Computed values

Q: What does HSE06 give for ZrAlB$_4$ in Pmmm, #47 (superlattice with a 1 + 1 repeat)?
A: The atomic volume is 9.3 Å³ per atom.

Task: estimate the PBEsol result for LaPdGe2Si in I4mm (remark: without LO-TO splitting).
Answer: highest optical phonon frequency at Γ 347 cm⁻¹

Task: estimate the HSE06 result for MnTe in Cmc2$_1$, #36 ((100) plane strained biaxially by -2.4%).
Answer: atomic volume 31.7 Å³ per atom
In the lab, unstrained MnTe (P63/mmc) shows a volume of 24.89 Å³/atom (diffraction).

Q: What does PET-OMAD-S (machine-learned potential) give for CaAuLi in Imm2, #44 (remark: without LO-TO splitting)?
A: The highest optical phonon frequency at Γ is 376 cm⁻¹.

Q: What does vdW-DF3-opt1 give for Ti$_2$Ru$_3$IrAl$_2$ in I-4m2, #119?
A: The ΔE$_f$ is -0.86 eV atom⁻¹.

Q: What does r2SCAN give for K2O4RbRe in I-4, tetragonal (-1.6% equibiaxial strain in (001))?
A: The energy difference ΔE with respect to the unstrained lattice is 2.327 meV/atom and the mean in-plane stress σ$_∥$ (positive = tensile) is -1.213 GPa.

Task: estimate the HSEsol+SOC result for delafossite PdCoO2 in R-3m (-0.8% biaxial strain in the (10-10) plane).
Answer: calculated E$_{gap}$ 0.00 eV
In the lab, unstrained PdCoO2 (R-3m) shows a band gap of 0 eV (a metal, no gap).

Task: estimate the r2SCAN result for Pb$_3$ZnSn$_2$Te$_6$ in Amm2, #38.
Answer: density 7.143 g/cm³, mean nearest-neighbor separation 3.001 Å, a 6.415 Å, lattice parameter b 6.440 Å, lattice parameter c 19.02 Å and average of the 6 shortest interatomic distances from the Zn site 3.051 Å

Q: What does PBEsol give for BeHgMg2Te4 in R3m?
A: The bulk modulus B is 41 GPa.

Task: estimate the r2SCAN result for MgZnSb$_2$O$_7$ in C2, #5.
Answer: static ε$_r$ 10.2

Task: estimate the PBEsol result for rock-salt ZrN in Fm-3m (-1.2% uniaxial strain along [001]).
Answer: in-plane ρλ product 6.605 10⁻¹⁶ Ω m², ρλ along the c-axis 6.564 10⁻¹⁶ Ω m², energy difference ΔE with respect to the unstrained lattice 3.122 meV/atom and uniaxial stress (+ tensile, − compressive) -7.200 GPa

Task: estimate the rev-vdW-DF2 result for Sb$_2$S$_2$Te in R-3m, #166 (under biaxial strain of +1.5% in the (0001) plane, other dimensions fixed).
Answer: energy difference ΔE with respect to the unstrained lattice 3.507 meV/atom and mean in-plane stress σ$_∥$ (positive = tensile) 1.557 GPa

Task: estimate the HSE06 result for W2RuCuAl8 in P312 (remark: doubtful: it includes the strain energy of another functional's geometry).
Answer: ΔE$_f$ -0.10 eV atom⁻¹

Task: estimate the LDA result for BaNi$_3$Ag$_2$ in P6/mmm, #191 (remark: doubtful: it includes the strain energy of another functional's geometry).
Answer: ΔE$_f$ 0.14 eV atom⁻¹

Task: estimate the HSE06 result for VSi$_2$ in Fm-3m, #225 (remark: doubtful: it includes the strain energy of another functional's geometry).
Answer: ΔE$_f$ 0.27 eV atom⁻¹
When VSi2 (hexagonal, P6222) is measured, the formation enthalpy is -122.2 kJ/mol, or -0.4222 eV/atom (298 K).

Task: estimate the PBEsol result for LaYMo$_2$N$_6$ in Amm2, #38.
Answer: electron effective mass 1.14 m₀